First-principles data

ScNi2 (space group Fd-3m)
functional: LDA
formation energy: -0.57 eV per atom
experiment: formation enthalpy -129 kJ/mol (powder, direct synthesis calorimetry)

CsLaP₄O₁₂ (space group No. 4)
functional: MS2
formation energy: -2.54 eV per atom

Au₂HfAl (space group No. 225)
functional: RPBE
formation energy: -0.48 eV per atom

K₂ZnSn₂Se₆ (space group No. 130)
functional: optB88-vdW
formation energy: -0.75 eV per atom

BaHgS₂ (space group No. 26)
functional: vdW-DF-cx
formation energy: -1.26 eV per atom

NaIn(TeO₃)₂ (space group No. 61)
functional: BLYP
formation energy: -1.30 eV per atom

InNbO₄ (space group No. 13)
functional: revPBE+D3
formation energy: -2.15 eV per atom

thortveitite-type Mn₂P₂O₇
functional: r²SCAN+U
formation energy: -2.46 eV per atom

alpha-Bi₂O₃ (space group No. 14)
functional: BEEF-vdW, with its ensemble's spread
formation energy: -1.23 eV per atom
experiment: formation enthalpy -564 kJ/mol

EuBiW2O9 (space group Pnma)
functional: revPBE+D3
formation energy: -2.11 eV per atom

bixbyite Lu₂O₃
functional: PBEsol
formation energy: -3.61 eV per atom
experiment: formation enthalpy -3.8932 eV/atom (298.15 K)

monoclinic KClO₃ (space group No. 11)
functional: rev-vdW-DF2
formation energy: -0.83 eV per atom
experiment: formation enthalpy -93.5 kcal/mol (monoclinic, 298 K)

CsGeB₃O₇ (space group No. 33)
functional: vdW-DF3-opt2
formation energy: -2.37 eV per atom

YAuGe (space group No. 186)
functional: r²SCAN+D3
formation energy: -0.94 eV per atom

KYbSiS4 (space group P21)
functional: r²SCAN+D3
formation energy: -1.53 eV per atom

tetragonal Zn₃P₂
functional: AM05
formation energy: -0.17 eV per atom
experiment: formation enthalpy -0.33 eV/atom (298 K, thermochemical tables)